Computed values

Within r²SCAN, trigonal BaYFe₃O₇ (P312) is found to have a formation energy of -2.41 eV/atom.
tetragonal Cs₂BeMn₂S₄ (P4₂/nnm) was studied in r2SCAN+rVV10, where its largest atomic moment equals 4.04 μB, its magnetisation equals 0.00 T and its lead of parallel spins over the best other order equals -143 meV per magnetic atom.
As measured, TaMoN (P4/nmm) has a volume of 12.34 Å³/atom (diffraction). Within r2SCAN+rVV10, TaMoN (P4/nmm) is found to have a volume of 12.2 Å³/atom.
Within r2SCAN linear response, mean field, orthorhombic SrCu₂O₃ (Cmmm) is found to have a mean-field Néel temperature by linear response of 476 K.